{"compound": "Pb3SnTe4", "space_group": "P4/mmm", "method": "r2SCAN+rVV10", "remark": "In frozen waves, with the same functional and other k-points, the mode nearest to the one at 6i cm⁻¹ lies at 13, so that frequency is doubtful", "B [GPa]": 45}
{"compound": "NbTe4", "space_group": "P4/mcc", "system": "holes", "method": "r2SCAN+SOC", "remark": "The undoped crystal's own electrons and holes change the coefficient by 10 μV/K or more up to 10²¹ per cm³ at 300 K, up to 10²¹ at 600 K and up to 10²¹ at 900 K, and the second set's often at heavier doping and lower temperature too. Those values, of which some even have their sign reversed, hang on the overlap, and on giving electrons and holes the same relaxation time. r2SCAN can close a real gap. HSE06 gives these bands no gap", "Seebeck coefficient at 900 K and a carrier concentration of 1e+18 cm⁻³ [μV K⁻¹]": -20, "Seebeck coefficient at 900 K and a carrier concentration of 1e+19 cm⁻³ [μV K⁻¹]": -20, "Seebeck coefficient at 900 K and a carrier concentration of 1e+20 cm⁻³ [μV K⁻¹]": -21, "Seebeck coefficient at 900 K and a carrier concentration of 1e+21 cm⁻³ [μV K⁻¹]": -25}
{"compound": "TaOI2", "space_group": "C2/m", "method": "r2SCAN+rVV10", "average volume per atom [Å^3/atom]": 26.8, "measured": "volume 26.61 Å³/atom (293 K, diffraction)"}
{"compound": "defect chalcopyrite CdGa2Se4", "system": "at 300 kelvin", "method": "r2SCAN+rVV10", "frequency below which phonons contribute 50% of κL in 100 nm grains [cm^-1]": 41, "frequency below which phonons contribute 90% of κL in 100 nm grains [cm^-1]": 80}
{"compound": "Mg3Si2O5(OH)4", "space_group": "P31m", "system": "n-type conduction", "method": "HSE06+SOC", "Seebeck coefficient at 900 K and a carrier concentration of 1e+18 cm⁻³ [μV K⁻¹]": -550, "Seebeck coefficient at 900 K and a carrier concentration of 1e+19 cm⁻³ [μV K⁻¹]": -353, "Seebeck coefficient at 900 K and a carrier concentration of 1e+20 cm⁻³ [μV K⁻¹]": -168}
{"compound": "Cs2CuNbSe4", "space_group": "Fddd", "method": "r2SCAN+rVV10", "ΔE_hull [meV per atom]": 0.0, "E_coh [eV/atom]": 4.07, "mass per unit volume [g/cm^3]": 4.65}
{"compound": "In2S3", "space_group": "I4_1md", "system": "n-type conduction", "method": "r2SCAN+SOC", "Seebeck coefficient at room temperature and a carrier concentration of 1e+18 cm⁻³ [μV K⁻¹]": -343, "Seebeck coefficient at room temperature and a carrier concentration of 1e+19 cm⁻³ [μV K⁻¹]": -160, "Seebeck coefficient at room temperature and a carrier concentration of 1e+20 cm⁻³ [μV K⁻¹]": -46}
{"compound": "NiP", "space_group": "Pbca", "system": "n-type conduction", "method": "r2SCAN+SOC", "remark": "The undoped crystal's own electrons and holes change the coefficient by 10 μV/K or more up to 10²¹ per cm³ at 300 K, up to 10²¹ at 600 K and up to 10²¹ at 900 K, and the second set's often at heavier doping and lower temperature too. Those values hang on the overlap, and on giving electrons and holes the same relaxation time. r2SCAN can close a real gap. HSE06 gives these bands no gap", "Seebeck coefficient at 900 K and a carrier concentration of 1e+18 cm⁻³ [μV K⁻¹]": -12, "Seebeck coefficient at 900 K and a carrier concentration of 1e+19 cm⁻³ [μV K⁻¹]": -12, "Seebeck coefficient at 900 K and a carrier concentration of 1e+20 cm⁻³ [μV K⁻¹]": -13, "Seebeck coefficient at 900 K and a carrier concentration of 1e+21 cm⁻³ [μV K⁻¹]": -18}
{"compound": "V8Au", "space_group": "I4/mmm", "system": "inner-shell 2p electrons of V atoms, reference: vanadium, in space group 229", "method": "DFT-r2SCAN", "EB referred to the Fermi level [eV]": 512.27, "chemical shift of the core level [eV]": 0.17, "initial-state contribution to the binding energy shift [eV]": 0.12, "screening correction to the initial-state core-level shift [eV]": 0.06}
{"compound": "C4H12CaO10", "space_group": "P-1", "system": "n-type conduction", "method": "HSE06+SOC", "remark": "The electrons are so heavy that they may hop rather than move in bands, which the calculation assumes", "Seebeck coefficient at 600 K and a carrier concentration of 1e+18 cm⁻³ [μV K⁻¹]": -747, "Seebeck coefficient at 600 K and a carrier concentration of 1e+19 cm⁻³ [μV K⁻¹]": -549, "Seebeck coefficient at 600 K and a carrier concentration of 1e+20 cm⁻³ [μV K⁻¹]": -351, "Seebeck coefficient at 600 K and a carrier concentration of 1e+21 cm⁻³ [μV K⁻¹]": -155}
{"compound": "rhombohedral Bi2Te3", "space_group": "R-3m", "system": "Te 3d core level, reference: NiTe2, in space group 164", "method": "DFT-r2SCAN", "binding energy relative to the valence band maximum [eV]": 572.05, "chemical shift of the core level [eV]": -0.57, "initial-state contribution to the binding energy shift [eV]": -0.92, "screening correction to the initial-state core-level shift [eV]": 0.35}
{"compound": "CaLaCrVO6", "space_group": "Pc", "method": "DFT-HSE06", "electronic contribution to the dielectric constant": 5.25, "n": 2.29, "birefringence": 0.068, "sub-gap reflectivity R": 0.154, "αe [Å³ per formula unit]": 15.8}